DFT results

Task: estimate the PBEsol result for GeHfO4 (F-43m) (remark: without LO-TO splitting).
Answer: highest phonon wavenumber at q = 0 (without LO–TO splitting) 1033 cm^-1

Task: estimate the SevenNet-l3i5+D3(BJ) (machine-learned potential) result for tetragonal ordered In0.5Ga0.5As (P-4m2) (lattice fixed to that of InGaP2) (remark: without LO-TO splitting).
Answer: highest phonon wavenumber at q = 0 (without LO–TO splitting) 260 cm^-1

Task: estimate the PET-OMat-S (machine-learned potential) result for cubic AlNi2Mo (Fm-3m) (remark: without LO-TO splitting).
Answer: highest phonon wavenumber at q = 0 (without LO–TO splitting) 294 cm^-1

Task: estimate the GFN1-xTB (tight binding) result for trigonal ordered BiTe0.5Se0.5 (P3m1) (remark: without LO-TO splitting).
Answer: highest phonon wavenumber at q = 0 (without LO–TO splitting) 210 cm^-1

Task: estimate the PET-MAD-S 1.6 (machine-learned potential) result for rhombohedral AlCuSSe (R3m) (under biaxial strain of -2.25% in the (11-20) plane) (remark: without LO-TO splitting).
Answer: highest phonon wavenumber at q = 0 (without LO–TO splitting) 537 cm^-1

Task: estimate the SevenNet-0+D3(BJ) (machine-learned potential) result for cubic perovskite yttrium monoaluminate (remark: without LO-TO splitting).
Answer: highest phonon wavenumber at q = 0 (without LO–TO splitting) 808 cm^-1

Q: What does PET-MAD-S 1.6 (machine-learned potential) give for tetragonal ordered Ge0.75Si0.25 (P-4m2) (under biaxial strain of -3% in the (100) plane) (remark: without LO-TO splitting)?
A: The highest phonon wavenumber at q = 0 (without LO–TO splitting) is 420 cm^-1.

Task: estimate the MACE-MPA-0 (machine-learned potential) result for monoclinic Cd8Se2Te3S3 (Pm) (remark: without LO-TO splitting).
Answer: highest phonon wavenumber at q = 0 (without LO–TO splitting) 247 cm^-1

Q: What does rVV10 give for trigonal Ge2Y2Te5 (P-3m1) (under biaxial strain of +0.75% in the (0001) plane) (remark: without LO-TO splitting)?
A: The highest phonon wavenumber at q = 0 (without LO–TO splitting) is 178 cm^-1.

Q: What does PET-OMat-S (machine-learned potential) give for trigonal Pd2CoSi6 (P-3m1) (remark: without LO-TO splitting)?
A: The highest phonon wavenumber at q = 0 (without LO–TO splitting) is 367 cm^-1.

Task: estimate the revPBE result for orthorhombic Ni3Pd2RuSi3 (Amm2) (remark: without LO-TO splitting).
Answer: highest phonon wavenumber at q = 0 (without LO–TO splitting) 387 cm^-1

Q: What does SevenNet-l3i5 (machine-learned potential) give for rocksalt zirconium(III) nitride (Fm-3m) (under biaxial strain of +4.5% in the (110) plane) (remark: without LO-TO splitting)?
A: The highest phonon wavenumber at q = 0 (without LO–TO splitting) is 416 cm^-1.

Q: What does SevenNet-l3i5 (machine-learned potential) give for tetragonal TiZn2SiO6 (P4/mmm) (remark: without LO-TO splitting)?
A: The highest phonon wavenumber at q = 0 (without LO–TO splitting) is 956 cm^-1.

Task: estimate the MACE-MPA-0 (machine-learned potential) result for YNb (Cm) (remark: doubtful: it relaxed to a cell whose proportions differ from the given one's by over 8%; without LO-TO splitting).
Answer: highest phonon wavenumber at q = 0 (without LO–TO splitting) 152 cm^-1

Q: What does PET-OMat-S (machine-learned potential) give for NbMo (Cmm2) (remark: without LO-TO splitting)?
A: The highest phonon wavenumber at q = 0 (without LO–TO splitting) is 235 cm^-1.

Q: What does PET-OMAD-S (machine-learned potential) give for rhombohedral TiTaCSi (R3m) (remark: without LO-TO splitting)?
A: The highest phonon wavenumber at q = 0 (without LO–TO splitting) is 689 cm^-1.

Q: What does PET-MAD-S 1.6 (machine-learned potential) give for In2AlP2Sb (I-4m2) (+1.5% biaxial strain in the (001) plane, other dimensions held) (remark: without LO-TO splitting)?
A: The highest phonon wavenumber at q = 0 (without LO–TO splitting) is 371 cm^-1.

Q: What does PET-OMat-S (machine-learned potential) give for trigonal AlGaIn2Sb4 (P3m1) (remark: without LO-TO splitting)?
A: The highest phonon wavenumber at q = 0 (without LO–TO splitting) is 293 cm^-1.

Q: What does r2SCAN give for ThOs2B2 (Fddd) (remark: without LO-TO splitting)?
A: The highest phonon wavenumber at q = 0 (without LO–TO splitting) is 804 cm^-1.

Q: What does PBEsol give for tetragonal Al2GaIn3Sb6 (P-4m2) (under biaxial strain of +2% in the (001) plane) (remark: without LO-TO splitting)?
A: The highest phonon wavenumber at q = 0 (without LO–TO splitting) is 303 cm^-1.

Q: What does SevenNet-0 (machine-learned potential) give for rhombohedral Hg3Mg3BeSe7 (R3m) (remark: without LO-TO splitting)?
A: The highest phonon wavenumber at q = 0 (without LO–TO splitting) is 505 cm^-1.

Task: estimate the LDA result for α-SnO (P4/nmm) (remark: without LO-TO splitting).
Answer: highest phonon wavenumber at q = 0 (without LO–TO splitting) 473 cm^-1

Q: What does LDA give for wurtzite indium monoarsenide (under biaxial strain of -1% in the (11-20) plane) (remark: without LO-TO splitting)?
A: The highest phonon wavenumber at q = 0 (without LO–TO splitting) is 223 cm^-1.
As measured, InAs (P63mc) has a highest zone-centre phonon of 217.2 cm⁻¹ (nanostructure, 78 K, Raman scattering).

Q: What does SevenNet-l3i5 (machine-learned potential) give for rhombohedral AlGaAu6Cl12 (R-3m) (remark: doubtful: it relaxed to a cell whose proportions differ from the given one's by over 8%; without LO-TO splitting)?
A: The highest phonon wavenumber at q = 0 (without LO–TO splitting) is 319 cm^-1.

Q: What does MACE-MPA-0+D3(BJ) (machine-learned potential) give for orthorhombic ordered Ta0.5Nb0.5Sb (Imm2) (remark: without LO-TO splitting)?
A: The highest phonon wavenumber at q = 0 (without LO–TO splitting) is 234 cm^-1.

Task: estimate the PBEsol result for InAuSb2 (P3m1) (remark: without LO-TO splitting).
Answer: highest phonon wavenumber at q = 0 (without LO–TO splitting) 172 cm^-1

Q: What does SevenNet-l3i5 (machine-learned potential) give for TiRuPtAl (P4mm) (remark: without LO-TO splitting)?
A: The highest phonon wavenumber at q = 0 (without LO–TO splitting) is 377 cm^-1.

Q: What does LDA give for trigonal W2SSeTe2 (P3m1) (under biaxial strain of +3% in the (0001) plane) (remark: without LO-TO splitting)?
A: The highest phonon wavenumber at q = 0 (without LO–TO splitting) is 371 cm^-1.

Task: estimate the PET-MAD-S 1.6 (machine-learned potential) result for δ1-molybdenum mononitride (under uniaxial strain of +1% in the [1-100] direction) (remark: without LO-TO splitting).
Answer: highest phonon wavenumber at q = 0 (without LO–TO splitting) 395 cm^-1

Task: estimate the PET-OMAD-S (machine-learned potential) result for orthorhombic ordered Ge0.125Si0.875 (Pmm2) (shear strain of +3% between the [100] and [010] directions) (remark: without LO-TO splitting).
Answer: highest phonon wavenumber at q = 0 (without LO–TO splitting) 498 cm^-1

Q: What does SevenNet-l3i5 (machine-learned potential) give for tetragonal Th3Si2 (P4/mbm) (under biaxial strain of -1% in the (100) plane) (remark: without LO-TO splitting)?
A: The highest phonon wavenumber at q = 0 (without LO–TO splitting) is 318 cm^-1.

Task: estimate the PET-OMat-S (machine-learned potential) result for rhombohedral RhZnP2 (R3m) (remark: without LO-TO splitting).
Answer: highest phonon wavenumber at q = 0 (without LO–TO splitting) 354 cm^-1